optB86b-vdW gives SiN2 [Pa-3] (+2.4% biaxial strain in the (001) plane) a computed minimum direct band gap of 5.637 eV.

HSE predicts that Li5SbO5 [C2/m] (same cell size and shape as Li5BiO5) has a computed minimum direct band gap of 4.777 eV.

r²SCAN gives Ga3AlBAs5 [R3m] a computed minimum direct band gap of 0.293 eV.

HSE gives Ba2Pd6GaAs [R-3m] (remark: doubtful) a computed minimum direct band gap of 0.221 eV.

rev-vdW-DF2 gives C2H6Cl5SeTa [Cmc21] (at a pressure of 2 GPa) a computed minimum direct band gap of 2.172 eV.

GGA-PBEsol gives Sc2GaAlN4 [I-4] (+3% uniaxial strain along [110], other dimensions held) a computed minimum direct band gap of 2.827 eV.

r²SCAN0 gives tetragonal bismuth titanate (at a pressure of 5 GPa) a computed minimum direct band gap of 4.918 eV.

r²SCANh predicts that LaYO2Te [I4mm] (-1.6% isotropic strain within the (001) plane) has a computed minimum direct band gap of 3.232 eV.

DD-RSH-CAM gives Sr4PbO5 [I4] a computed minimum direct band gap of 4.829 eV.

SG4 predicts that Cs8AgAuBr6 [Immm] has a computed minimum direct band gap of 2.373 eV.

HSE06+D3 predicts that C4H6Cl10Ge4 [P-1] (-1% uniaxial strain parallel to [010]) has a computed minimum direct band gap of 5.396 eV, an energy relative to the unstrained structure of 0.162 meV/atom and a uniaxial stress σ (positive in tension) of -0.109 GPa.

In the lab, unstrained AgAlSe2 (chalcopyrite, I-42d) shows a band gap of 2.55 eV. HSE03 gives chalcopyrite AgAlSe2 [I-42d] (-1% uniaxial strain along [001]) a computed minimum direct band gap of 2.130 eV and a median of the optical transition energies of 6.264 eV.

DD-RSH-CAM gives SrBi2O6 [P-31m] (at a pressure of 5 GPa) a computed minimum direct band gap of 4.316 eV.

mTASK gives InSiO3 [P-31m] (same cell size and shape as InGeO3) a computed minimum direct band gap of 2.892 eV.

SCAN0 gives MgCdZnSe3 [P63mc] (at a pressure of 6 GPa) a computed minimum direct band gap of 3.291 eV and a median of the optical transition energies of 7.949 eV.

In the lab, Sn2TiO4 (P42/mbc) shows an optical gap of 1.5 eV (roughly, the onset of the photovoltage, at an unstated temperature, by surface photovoltage spectroscopy, on a powder). mBEEF predicts that Sn2TiO4 [P42/mbc] (+1.5% uniaxial strain parallel to [110]) has a computed minimum direct band gap of 1.338 eV.

r²SCAN predicts that MgCdSe2 [I-42d] (same cell size and shape as MgHgSe2) has a computed minimum direct band gap of 2.095 eV.

rSCAN predicts that tetragonal perovskite strontium zirconate has a computed minimum direct band gap of 4.333 eV.

QSGW predicts that Cs2TlPO4 [Imm2] has a computed minimum direct band gap of 6.938 eV and a median of the optical transition energies of 14.00 eV.

r²SCANh gives AuAsSe4 [C2/c] a computed minimum direct band gap of 1.369 eV.

GW (G₀W₀@PBE) predicts that ZnSiO3 [R32] (-1.5% biaxial strain in the (0001) plane) has a computed minimum direct band gap of 6.197 eV.

HSE predicts that Al5PAs3Sb [Imm2] (same cell size and shape as Ga5PAs3Sb) has a computed minimum direct band gap of 1.781 eV.

optB88-vdW predicts that GaVO4 [C2/m] (on the lattice of GaNbO4) has a computed minimum direct band gap of 2.230 eV.

DD-r²SCANH predicts that C9H3Cl2NO2S [C2/c] (at a pressure of 3 GPa) has a computed minimum direct band gap of 4.790 eV.